Calculated properties

Al6AsN5 in P31m, trigonal
functional: SevenNet-0+D3(BJ) (machine-learned potential)
remark: without LO-TO splitting
top zone-centre optical mode: 672 cm-1

Sc2InN3 in P-3m1, at 8 GPa
functional: PET-MAD-S 1.6+D3(BJ) (machine-learned potential)
average lattice thermal conductivity at 300 K: 22.38 W/m-K
in-plane (⊥ c) lattice thermal conductivity at 300 K: 24.02 W/m-K
lattice thermal conductivity κ_L along c at 300 K: 19.10 W/m-K
isotropic average of the lattice thermal conductivity tensor at 300 K in the absence of isotopic disorder: 22.41 W/m-K

BaPbSr in F-43m, cubic
functional: TASK
direction-averaged hole mass m_h (harmonic mean): 0.736 m_0

BaCd2 in Fd-3m, cubic, lattice parameters set to BaIn2 values
functional: DFT-LDA
density of states N(E) averaged over approximately E_F ± 0.2 eV: 0.994 states/eV per atom

BeHPSr in P3m1, trigonal
functional: MACE-MPA-0 (machine-learned potential)
G_H: 47.43 GPa
VRH Young's modulus: 114.4 GPa
single-crystal elastic constant C11: 154.5 GPa
single-crystal elastic constant C12: 41.23 GPa
single-crystal elastic constant C13: 29.16 GPa
single-crystal elastic constant C33: 94.18 GPa

CTaV2 in Cmcm, orthorhombic
functional: DFT (PBEsol)
softest optical mode frequency at q = 0 (negative if unstable): 133.7 cm-1

FeW3 in Cmmm, orthorhombic
functional: HSE06 hybrid DFT
density of states N(E) averaged over approximately E_F ± 0.2 eV: 0.397 states/eV per atom
spin polarization ratio near the Fermi energy: 36.30 %
maximum spin magnetic moment on a single atom: 3.030 μB

As4Ca2Ga2Sr in C2/m, monoclinic
functional: PET-OMat-S (machine-learned potential)
softest optical mode frequency at q = 0 (negative if unstable): 70.65 cm-1

zinc blende ZnSe, uniaxial strain ε = +1% along [110]
functional: r2SCAN meta-GGA
volume: 22.8 Å³ per atom
experiment: unstrained ZnSe (F-43m): volume 22.55 Å³/atom (diffraction)

B20 NiSi in P213
functional: HSE12s
density of states N(E) averaged over approximately E_F ± 0.2 eV: 0.241 states/eV per atom

AlCaPd2 in Pmmn, orthorhombic
functional: PET-OMat-S (machine-learned potential)
remark: without LO-TO splitting
top zone-centre optical mode: 305 cm-1

beta-mercury(II) sulfide in F-43m, cubic
functional: r2SCAN meta-GGA
volume: 26.1 Å³ per atom
experiment: volume 25.05 Å³/atom (diffraction)